Simulation summary

In2ScGaO6 (R3), -2.4% uniaxial strain along [11-20] | PBE | volume: 12 Å³ per atom
HfPtS2Se2 (Pm), +4.5% shear strain between [010] and [100] | PBE+D3(BJ) | lowest optical phonon at the zone centre (negative if imaginary): 74.38 cm⁻¹
Si4C3Ge (P3m1, trigonal) | vdW-DF-cx | density of states within about 0.2 eV of the Fermi level: 0.219 states/eV per atom
MnRuAs (P-62m, hexagonal), biaxially strained by +3% in the (0001) plane | PBEsol | density of states within about 0.2 eV of the Fermi level: 0.595 states/eV per atom | spin polarisation near the Fermi level: -69.82 % | largest spin moment on one atom: 3.462 μB | energy relative to the unstrained cell: 19.56 meV/atom | mean in-plane stress, positive in tension: 6.263 GPa
Pb3ICl5, sheet | revPBE | hole mass (harmonic mean over directions): 2.152 m_e
Ca2SnSb (Amm2, orthorhombic) | PBEsol | energy of formation: -0.8 eV per atom
SrAl2B2O7 (R32, rhombohedral) | PBEsol | volume: 14 Å³ per atom [lab value: volume = 13.84 Å³/atom (diffraction)]
YSc3Al2N6 (P3m1), P3m1 order with 8% unlike pairs | revTPSS (remark: doubtful: it includes the strain energy of another functional's geometry) | energy relative to the P3m1 order with 17% unlike pairs: 2.296 meV/atom
ScBi2FeO6 (R3, rhombohedral) | SevenNet-0 (machine-learned potential) | elastic constant C44: 37.85 GPa | Poisson's ratio (Hill average): 0.285 | longitudinal speed of sound in a polycrystal: 4.174 km/s | transverse speed of sound in a polycrystal: 2.289 km/s | elastic Debye temperature: 319.5 K
WNbAlN3 (P-62c, hexagonal) | vdW-DF-cx (remark: doubtful: it includes the strain energy of another functional's geometry) | energy relative to the P-6 order: 3.104 meV/atom
Ca2AlNbS6 (R3) | PET-OMat-S (machine-learned potential) | bulk modulus: 44 GPa
Y2SiGeO7 (Cm, monoclinic), -1% uniaxial deformation along [010] | GLLB-SC | calculated smallest direct gap: 8.046 eV